DFT results

We ran LDA on the (100) surface of Ca4PSbO (#107) (9.1 Å slab) and found that its ionization energy is 2.4 eV. When a 2D slab of ZnBi2Se4 (#166) (1-layer slab) is calculated with PBEsol+D3, the ionization energy is 5.6 eV. When a 2D slab of tetragonal LaOBiS2 (1-layer slab) is calculated with PBE+D3(BJ), the ionization energy is 5.1 eV. We ran rev-vdW-DF2 on a 2D slab of rhombohedral Sb2Se3 (3-layer slab) and found that its ionization energy is 5.3 eV. Measurements on Sb2Se3 (orthorhombic, Pbnm setting, Pnma) find an ionisation energy of 5.13 eV ((100) face, XPS valence band edge and secondary electron cut-off). When the (11-20) surface of wurtzite HgTe (P63mc) (9.2 Å film) is calculated with HSE06, the ionization energy is 5.5 eV. When HgTe (F-43m) is measured, the ionisation energy is 5.5 eV (photoelectric threshold). When the (100) surface of RbNaLi2O2 (#31) (6.9 Å slab) is calculated with SCAN, the ionization energy is 3.0 eV. We ran r2SCAN on the (11-20) surface of ScTlS2 (#194) (5.7 Å slab) and found that its ionization energy is 4.6 eV. When the (010) surface of ordered In0.5Ga0.5N (#26) (17.5 Å slab) is calculated with PBE, the ionization energy is 5.1 eV. We ran LDA on a 2D slab of PbBr2 (#64) (1-layer slab) and found that its ionization energy is 7.2 eV. When the (001) surface of rutile GeO2 (#136) (8.7 Å slab) is calculated with PBEsol, the ionization energy is 7.0 eV. We ran PBE0@PBE on the (010) surface of ordered Ge0.5Si0.5O2 (#7) (7.1 Å slab) and found that its ionization energy is 9.8 eV. We ran PBE0@PBE on a 2D slab of BiSb3Se2Te4 (#8) (2-layer slab) (remark: doubtful) and found that its ionization energy is 5.2 eV. When a 2D slab of GeSb2SeTe3 (#160) (1-layer slab) is calculated with HSE06 (remark: doubtful: the step to a band edge, which was taken from another method's bands, may not hold here), the ionization energy is 5.2 eV. When the (10-10) surface of Mg4PBr5 (P-62m) (20.4 Å film) is calculated with PBE0@PBE, the ionization energy is 6.5 eV. We ran rev-vdW-DF2 on a 2D slab of BN (#187) (2-layer slab) (remark: doubtful) and found that its ionization energy is 6.0 eV. When the (100) surface of Cd3SSe2 (#44) (8.6 Å slab) is calculated with PBEsol, the ionization energy is 5.9 eV. When the (100) surface of Al3As2Bi (#119) (4.2 Å slab) is calculated with RPBE, the ionization energy is 4.3 eV. When a 2D slab of Bi2Te3 (#166) (1-layer slab) is calculated with r2SCAN+D3(BJ), the ionization energy is 5.6 eV. As measured, Bi2Te3 (R-3m) has an ionisation energy of 5.3 eV (photoemission threshold). When the (010) surface of cryolite-type Na3ScCl6 (3.6 Å slab) is calculated with RPBE, the ionization energy is 6.3 eV. When a 2D slab of SnHgSe2 (#8) (1-layer slab) is calculated with PBE+D3(BJ), the ionization energy is 5.6 eV. When the (11-20) surface of TiSiC2 (P63mc) (4.8 Å film) is calculated with PW91, the ionization energy is 4.2 eV. When a 2D slab of beta-H2NiO2 (3-layer slab) is calculated with r2SCAN+rVV10, the ionization energy is 2.9 eV. When the (10-10) surface of Al6SbP2As3 (#157) (18.1 Å slab) is calculated with PBE, the ionization energy is 5.2 eV. When a 2D slab of MgSnIBr5 is calculated with PBE+D3 (remark: doubtful), the ionization energy is 6.8 eV. When the (11-20) surface of Al2CS (#156) (3.4 Å slab) is calculated with PBEsol, the ionization energy is 5.3 eV. We ran r2SCAN+D3(BJ)-ATM on the (11-20) surface of ordered GaAs0.5Sb0.5 (#156) (6.3 Å slab) and found that its ionization energy is 5.2 eV. We ran r2SCAN+D3(BJ) on a 2D slab of 6H-CdI2 (#164) (4-layer slab) and found that its ionization energy is 6.6 eV. When a 2D slab of 3R-MoS2 (#160) (1-layer slab) is calculated with HSE06@PBE (remark: doubtful: the step to a band edge, which was taken from another method's bands, may not hold here), the ionization energy is 6.1 eV. As measured, MoS2 (2H monolayer, P63/mmc) has an ionisation energy of 6.02 eV (monolayer, UPS). When a sheet of Zr4S4Te3Se is calculated with HSE06, the ionization energy is 5.2 eV. We ran PBEsol on the (11-20) surface of GaAlP2 (P3m1) (9.7 Å film) and found that its ionization energy is 5.6 eV. We ran r2SCAN on the (11-20) surface of ordered AlP0.6As0.4 (#160) (7.9 Å slab) and found that its ionization energy is 5.9 eV. When the (100) surface of t-ZrO2 (10.9 Å slab) is calculated with PBE (remark: doubtful: the cells may differ in a second way, such as a distortion that only some of them made, so their differences needn't come from the stated change), the ionization energy is 5.9 eV.